Simulation summary

With HSE06, we obtain for NaMgGa(SO4)3 (R3c) a calculated minimum vertical gap between the valence and conduction bands of 5.86 eV and a calculated electronic band gap E_g with SOC included of 5.86 eV.
With HSE06, we obtain for BaHfN2 (I-42d) a calculated minimum vertical gap between the valence and conduction bands of 3.11 eV, a calculated electronic band gap E_g with SOC included of 3.04 eV and a calculated direct gap E_g,dir with spin-orbit coupling included of 3.04 eV. Experiment gives BaHfN2 (P4/nmm) a smallest direct gap of 2.18 eV (298 K, diffuse reflectance) and a band gap of 2.17 eV (polycrystal, optical absorption edge).
With HSE06, we obtain for SrCuCrS3 (Cmcm) a calculated minimum vertical gap between the valence and conduction bands of 1.24 eV.
With GW (G₀W₀@r²SCAN), we obtain for SrTe3O8 (P42/m) a calculated minimum vertical gap between the valence and conduction bands of 4.35 eV, a quasiparticle residue at the top of the valence band of 0.78, a Z factor at the conduction band edge of 0.81, a calculated electronic band gap E_g with SOC included of 4.26 eV and a calculated direct gap E_g,dir with spin-orbit coupling included of 4.31 eV.
With r2SCAN, we obtain for Li2CeCoH8 (P-3m1) a calculated minimum vertical gap between the valence and conduction bands of 0.54 eV.
With HSE06, we obtain for Rb2NiCrSe4 (Fddd) a calculated minimum vertical gap between the valence and conduction bands of 1.46 eV.
With r²SCAN+rVV10, we obtain for CaYbBr4 (C2/m) a calculated minimum vertical gap between the valence and conduction bands of 1.00 eV and a calculated electronic band gap E_g with SOC included of 0.51 eV.
Calculations on spinel MnCr2S4 with HSE06 yield a calculated minimum vertical gap between the valence and conduction bands of 2.58 eV.